DFT results

Calculations on the (001) Ta$_2$WC$_3$ surface (Pnma, no. 62) with r²SCAN yield an electron work function of 4.02 eV.

Calculations on La$_2$O(CO$_3$)$_2$ (P4$_2$/m, no. 84) with HSE yield a computed smallest direct band-gap energy E$_g$,dir of 5.64 eV.

With r²SCAN, we obtain for the (111) Hf$_2$IrZn surface (Fm-3m, no. 225) a surface energy σ of 1.49 J m-2.

With GGA-PBEsol, we obtain for CaYAlSi (Amm2) a formation energy per atom of -0.53 eV atom⁻¹.

With r²SCAN, we obtain for the (010) MnPtB surface (Cmcm, no. 63) an electron work function of 4.29 eV.

With r2SCAN+rVV10, we obtain for Be$_3$ReO$_3$N$_2$H (Pm, no. 6) a B$_0$ of 193 GPa.

With r²SCAN, we obtain for the (110) Zn$_2$GaO$_2$N surface (Cmc2$_1$, no. 36) a surface energy σ of 1.43 J m-2.

Calculations on gray tin (elemental tin) with r2SCAN+rVV10 yield an average volume per atom of 34.8 A^3/atom. Experiment gives Sn (Fd-3m) a volume of 34.19 Å³/atom (diffraction).

With r2SCAN+rVV10, without spin-orbit coupling, averaged at 300 K, over all directions, we obtain for alpha-silver orthovanadate a ⟨m$_h$*⟩ of 1.36 m_e.

With r2SCAN+rVV10, we obtain for BiInTe (Pnma, no. 62) a ρ$_{calc}$ of 7.23 g cm⁻³, a ΔE vs. competing phases of -13 meV atom⁻¹ and an atomization energy per atom of 2.87 eV atom⁻¹.

Calculations on In$_4$GaTe$_5$ (Cm, no. 8) with HSE yield a computed bandgap of 1.07 eV.

Calculations on AlTaO$_4$ (aluminum orthotantalate) (I4$_1$md, no. 109) with r²SCAN yield a formation energy per atom of -3.17 eV atom⁻¹.

With r2SCAN+rVV10, we obtain for AlTaCl$_8$ (C2/m, no. 12) a ρ$_{calc}$ of 3.06 g cm⁻³, a ΔE vs. competing phases of 23 meV atom⁻¹ and an atomization energy per atom of 3.97 eV atom⁻¹.

Calculations on LaAl$_3$SiC$_4$ (I4/m, no. 87) with r²SCAN yield a ρ$_{calc}$ of 4.41 g cm⁻³, a ΔE vs. competing phases of 8 meV atom⁻¹ and an atomization energy per atom of 5.86 eV atom⁻¹.

Calculations on a neutral N-site vacancy in CaMg$_2$B$_{30}$C$_6$N$_{24}$ (P-3, no. 147) (N-rich) with r²SCAN yield a formation enthalpy of 7.35 eV.

With r²SCAN, we obtain for PdNb$_9$S$_{16}$ (P-3m1, no. 164) a modulus of rigidity (G) of 50 GPa and a Young modulus of 125 GPa.